r2SCAN+U+rVV10 gives monoclinic VO(OH)2 (vanadyl hydroxide) (C2/c) (absolute temperature 600 K) a lattice thermal conductivity of 8.5 W/(m K), an isotopically pure lattice thermal conductivity of 8.5 W/(m K), a lattice thermal conductivity in 100 nm grains of 6.8 W/(m K), a lattice thermal diffusivity of 2.3 mm²/s, an isochoric heat capacity of 3.72 MJ/(m³ K) and a heat capacity weighted anharmonic linewidth percent of frequency of 3.3. r2SCAN+U gives monoclinic Hg2Mn3O8 (C2/m) (absolute temperature 600 K) a lattice thermal conductivity of 2.8 W/(m K), an isotopically pure lattice thermal conductivity of 2.8 W/(m K), a lattice thermal conductivity in 100 nm grains of 2.4 W/(m K), a lattice thermal diffusivity of 0.87 mm²/s, an isochoric heat capacity of 3.27 MJ/(m³ K) and a heat capacity weighted anharmonic linewidth percent of frequency of 3.2. r2SCAN meta-GGA gives trigonal PbAc3Ga5O14 (P321) (absolute temperature 600 K) a lattice thermal conductivity of 1.0 W/(m K), an isotopically pure lattice thermal conductivity of 1.0 W/(m K), a lattice thermal conductivity in 100 nm grains of 0.99 W/(m K), a lattice thermal diffusivity of 0.38 mm²/s, an isochoric heat capacity of 2.71 MJ/(m³ K) and a heat capacity weighted anharmonic linewidth percent of frequency of 7.6. r2SCAN meta-GGA predicts that Y4Ga2O9 (P21/c) (at 600 K) has a lattice thermal conductivity of 1.7 W/(m K), an isotopically pure lattice thermal conductivity of 1.7 W/(m K), a lattice thermal conductivity in 100 nm grains of 1.5 W/(m K), a lattice thermal diffusivity of 0.62 mm²/s, an isochoric heat capacity of 2.78 MJ/(m³ K) and a heat capacity weighted anharmonic linewidth percent of frequency of 7.2. r2SCAN meta-GGA predicts that tetragonal Zr2FePdSb2 (I-42d) (absolute temperature 600 K) has a lattice thermal conductivity (a) of 5.0 W/(m K), a lattice thermal conductivity (b) of 5.0 W/(m K) and a lattice thermal conductivity (c) of 4.9 W/(m K). r2SCAN meta-GGA gives Ta2AlC MAX phase (absolute temperature 600 K) (remark: metallic, and in good metals electrons carry most of the heat; by r2SCAN, their part is 55 W/(m K) at 300 K; the lattice part leaves out scattering by electrons, so may be too high) a lattice thermal conductivity of 18 W/(m K), an isotopically pure lattice thermal conductivity of 18 W/(m K), a lattice thermal conductivity in 100 nm grains of 11 W/(m K), a lattice thermal diffusivity of 6.5 mm²/s, an isochoric heat capacity of 2.73 MJ/(m³ K) and a heat capacity weighted anharmonic linewidth percent of frequency of 1.0. r2SCAN meta-GGA gives trigonal CaPtTeO6 (P312) (absolute temperature 300 K) a lattice thermal conductivity of 15 W/(m K), an isotopically pure lattice thermal conductivity of 15 W/(m K), a lattice thermal conductivity in 100 nm grains of 9.2 W/(m K), a lattice thermal diffusivity of 6.4 mm²/s, an isochoric heat capacity of 2.31 MJ/(m³ K) and a heat capacity weighted anharmonic linewidth percent of frequency of 0.68. r2SCAN meta-GGA gives RuGa2 (Fddd) (at 300 K) a lattice thermal conductivity (a) of 6.3 W/(m K), a lattice thermal conductivity (b) of 6.0 W/(m K) and a lattice thermal conductivity (c) of 10 W/(m K). Experiment gives RuGa2 (Fddd) a thermal conductivity of 7 W/(m K) (polycrystal, 95% dense, 295 K, laser flash).